Crystal; Space group; Functional; Remark; Enthalpy of formation [eV per atom]; experimental value
Ca2HfRuO6; C2/m; DFT-PBE; -; -2.5; -
NiWMoAl; F-43m; DFT-r2SCAN; doubtful: it includes the strain energy of another functional's geometry; 0.1; -
AlB6P7; Fmm2; PET-OMAD-S (machine-learned potential); doubtful: it includes the strain energy of another functional's geometry; 0.1; -
strontium disilicide; Pnma; DFT (LDA); doubtful: it includes the strain energy of another functional's geometry; -0.4; SrSi2 (I41/amd): formation enthalpy = -120.9 kJ/mol (298 K, Knudsen effusion mass spectrometry and weight loss)
BST 50/50; P4mm; revTPSS; doubtful: it includes the strain energy of another functional's geometry; -3.2; -
K2B4MnO9; C2; PBE+U; -; -2.5; -
Ga2SeS; P3m1; rev-vdW-DF2; doubtful: it includes the strain energy of another functional's geometry; -0.7; -
SnSi5C6; P3m1; DFT-PBEsol; -; 0.0; -
ScGaO3; C2/m; DFT-PBE; doubtful: it includes the strain energy of another functional's geometry; -2.7; -
NaMnVO5; Pmn21; PBE+U; -; -2.0; -
YSc2Ga3N6; Cm; PW91; doubtful: it includes the strain energy of another functional's geometry; -0.9; -
Cd2SSe; R-3m; DFT-PBEsol; -; -0.5; -
PtPd4RuSi3; Pm; DFT-r2SCAN; doubtful: it includes the strain energy of another functional's geometry; -0.6; -
B1 lanthanum mononitride; -; DFT-r2SCAN; -; -1.6; formation enthalpy = -72 kcal/mol (NaCl type)
YAlGa4N6; Cm; DFT-PBE; -; -0.8; -
Pt3PdGeSi3; Pm; DFT-r2SCAN; doubtful: it includes the strain energy of another functional's geometry; -0.6; -